First-principles data

| Formula | Space group | Method | Volume [Å3/atom] | experiment |
|---|---|---|---|---|
| Ta4Mo3PtC6 | P-6m2 | r2SCAN meta-GGA | 11.7 | - |
| TiVO$_3$ | R3c, rhombohedral | HSE06 hybrid DFT | 10.3 | - |
| Ta5Nb4Mo3B4C8 | Amm2 | r2SCAN meta-GGA | 11.0 | - |
| Mg5SnV12O36 | C2/m | r2SCAN meta-GGA | 11.3 | - |
| PdHfTi2S6 | Cm | r2SCAN meta-GGA | 19.8 | - |
| Li2Mn2O7 | C2/c | r2SCAN+rVV10 | 12.4 | - |
| Ba$_2$MnO$_3$ | Pnma, orthorhombic | r2SCAN+U | 17.7 | Ba2MnO3 (Cc): volume 17.88 Å³/atom (diffraction) |
| Cs$_2$Ba$_4$Hf$_3$Ta$_2$O$_{16}$ | I4/mmm, tetragonal | r2SCAN meta-GGA | 15.5 | - |
| IrBe$_2$Al | Fm$\bar{3}$m, cubic | r2SCAN meta-GGA | 11.0 | - |
| Ag3Nb4O12 | R-3 | r2SCAN meta-GGA | 13.1 | - |
| Pd$_4$AuHg$_3$ | P4/mmm, tetragonal | r2SCAN meta-GGA | 17.1 | - |
| Ca$_2$CuO$_2$Br$_2$ | P4/mnc, tetragonal | r2SCAN+U+rVV10 | 19.8 | Ca2CuO2Br2 (I4/mmm): volume 18.52 Å³/atom (diffraction) |
| CuBS$_2$ | Pmc2$_1$, orthorhombic | r2SCAN+rVV10 | 14.0 | - |
| NiTiF$_8$ | C2, monoclinic | r2SCAN+rVV10 | 11.3 | - |
| Ni$_{10}$Ge$_2$BTe$_3$ | Amm2, orthorhombic | r2SCAN meta-GGA | 16.2 | - |
| CsTeOF5 | P1 | r2SCAN meta-GGA | 18.2 | - |
| RhTaO$_4$ | Cmmm, orthorhombic | r2SCAN meta-GGA | 11.2 | - |
| NiGeO$_3$ | R$\bar{3}$, rhombohedral | r2SCAN meta-GGA | 9.6 | - |
| Ba$_4$Nd$_4$Cd$_4$OF | I$\bar{4}$, tetragonal | r2SCAN+rVV10 | 32.7 | - |
| Rb$_2$CaSnO$_4$ | I$\bar{4}$, tetragonal | HSE06 hybrid DFT | 20.8 | - |
| Lu$_2$Ti$_3$O$_7$S$_2$ | P2$_1$/m, monoclinic | HSE06 hybrid DFT | 15.7 | - |
| Re$_7$CN$_2$ | Amm2, orthorhombic | r2SCAN meta-GGA | 11.8 | - |
| Cs$_2$YNi$_4$Ge$_4$ | I4/mmm, tetragonal | r2SCAN+rVV10 | 25.1 | - |
| ZnNa2B2O5 | P-1 | r2SCAN meta-GGA | 12.0 | - |